Computed values

Task: estimate the r2SCAN result for BaCa2 [P6/mmm].
Answer: V/N 51 Å³ per atom

Task: estimate the a study of an altermagnet's splitting in HSE06 (with r2SCAN's k-mesh correction) result for Cu₃Pd₂O₅ [P4₂/m, no. 84].
Answer: average altermagnetic spin splitting (HSE06) 0.054 eV

Task: estimate the r2SCAN+U result for La₂NiVO₆ [P1̄, no. 2].
Answer: net magnetic moment μ 0.0 μB per atom

Q: What does PBEsol give for Fe₃Co₄NiGa₂ [R3̄m, no. 166]?
A: The ΔH_f is -0.2 eV per atom.

Task: estimate the HSE06 result for LiGaAsCl7 [P63mc].
Answer: calculated direct gap E_g^dir 5.05 eV

Q: What does r2SCAN give for Li2MgGeO4 [Imma]?
A: The net magnetic moment μ is 0.0 μB per atom.

Experiment gives Cs2CoSiO4 (Cmc21) a volume of 18.46 Å³/atom (diffraction).
Q: What does r2SCAN give for Cs2CoSiO4 [I-4]?
A: The V/N is 17 Å³ per atom.

Q: What does PBE0 give for Rb2HgBeF6 [Fm-3m]?
A: The net magnetic moment μ is 0.0 μB per atom.

Q: What does PBE give for CsHgI [P63/mmc]?
A: The net magnetic moment μ is 0.0 μB per atom.

As measured, CaFe2O4 (Pnma) has a density of 4.81 g/cm³.
Task: estimate the r2SCAN+U result for cubic spinel calcium ferrite.
Answer: crystal density 4.20 g/cc and decomposition energy (negative if stable) 75 meV per atom

Task: estimate the r2SCAN result for YAlGe [Cmcm, no. 63].
Answer: ΔH_f -0.7 eV per atom

Q: What does r2SCAN+rVV10 give for Pb(SCN)₂ (lead thiocyanate) [C2/c, no. 15]?
A: The shear modulus is 16 GPa and the Young modulus is 42 GPa.